DFT results

rhombohedral GaSbP6 (#160), (0001)-plane biaxial strain: +1% by LDA → DOS within ~0.2 eV of E_F 0.190 states/eV per atom
cubic Zn3O4 (#227), same cell size and shape as Co3O4 by GGA-PBEsol → nearest-neighbor distance averaged over all atoms 1.860 angstrom, mean radius of the first coordination shell around the zinc site 1.911 angstrom
Li3CrS4 (P-43m) by r²SCAN → bulk modulus K 13 GPa
Sb2SSeI2, two-dimensional crystal, biaxial strain ε_∥ = +3% by PBE+D3(BJ) → electron effective mass m* 0.42 m0
MoRuN2 (Cmc21), +2% biaxial strain in the (001) plane by GGA-PBE → maximum first-shell bond length around molybdenum 2.304 angstrom, out-of-plane strain normal to (001) -2.174 %
trigonal TiSnSe (#156), same cell size and shape as TiSnS by r²SCAN → theoretical energy band gap 0.00 eV
orthorhombic K2LiVS4 (#70), (001)-plane biaxial strain: +2% by LDA → orientationally averaged effective hole mass (harmonic average) 1.921 m0, ΔE vs. the undeformed cell 2.531 meV atom⁻¹, average in-plane stress (σ_xx + σ_yy)/2 (tensile > 0) 0.840 GPa
orthorhombic SnGeSe2 (#31), (010)-plane biaxial strain: +2.4% by HSE06@PBE → theoretical energy band gap 1.20 eV
RhRuZn2 (Fm-3m) by GGA-PBE (remark: without LO-TO splitting) → highest optical phonon frequency at Γ 224 cm-1
monoclinic CoMnV2O7 (#5), -1.5% uniaxial strain parallel to [010] by GGA-PBEsol (remark: doubtful) → DOS within ~0.4 eV of E_F 0.490 states/eV per atom, electron spin polarization in an energy window around E_F -45.92 %
cubic Hf (#225) by r²SCAN → atomic volume 22.3 Å³/atom; vs experimental value: Hf (P63/mmc): volume = 22.35 Å³/atom (diffraction)
HfWB2 (Amm2) by GGA-PBE → DOS within ~0.2 eV of E_F 0.169 states/eV per atom, mean magnitude of the group velocity on the Fermi surface 4.998 10⁵ m/s
CdBrI (P-4m2) by PBE+D3(BJ) (remark: doubtful) → atomic volume 36.7 Å³/atom
orthorhombic PbSn (#51) by LAK → DOS within ~0.2 eV of E_F 0.194 states/eV per atom, mean magnitude of the group velocity on the Fermi surface 6.018 10⁵ m/s
tetragonal Pb2Ga (#139) by MACE-MPA-0 (machine-learned potential) → formation energy 0.05 eV per atom
ZB InP, +2% uniaxial strain parallel to [111] by GFN1-xTB (tight binding) (remark: without LO-TO splitting) → highest optical phonon frequency at Γ 329 cm-1; vs experimental value: unstrained InP (zincblende, F-43m): highest zone-centre phonon = 308.2 cm⁻¹ (4.2 K, quoted from earlier work)
h-BN by HSE03 → theoretical smallest direct gap 4.571 eV; vs experimental value: BN (hexagonal (layered), P63/mmc): smallest direct gap = 6.42 eV (film, 300 K, photocurrent excitation spectroscopy)
NiIn3 (Immm) by PET-OMat-S (machine-learned potential) → formation energy -0.03 eV per atom
HfSSe (Pm), -1% biaxial strain in the (001) plane by MACE-MPA-0+D3(BJ) (machine-learned potential) → ΔE vs. the undeformed cell 2.204 meV atom⁻¹, average in-plane stress (σ_xx + σ_yy)/2 (tensile > 0) -1.594 GPa
NbAg (P4/mmm), -1.5% biaxial strain in the (001) plane by GGA-PBE → theoretical energy band gap 0.00 eV
trigonal Au3InSn4 (#164), (11-20)-plane biaxial strain: -1.5% by PET-MAD-S 1.6 (machine-learned potential) → atomic volume 24.3 Å³/atom
In2AlSb3 (Cm), Cm order with 39% unlike pairs by GGA-PBEsol → formation energy -0.08 eV per atom
hexagonal VReS2Se2 (#187) by r²SCAN (remark: doubtful: the cells may be in different spin or electronic states, so their differences needn't come from the stated change) → DOS within ~0.2 eV of E_F 0.437 states/eV per atom, electron spin polarization in an energy window around E_F -5.90 %
Mn2STe (R-3m), +2.4% uniaxial strain along [0001] by GGA-PBE (remark: doubtful) → DOS within ~0.2 eV of E_F 0.252 states/eV per atom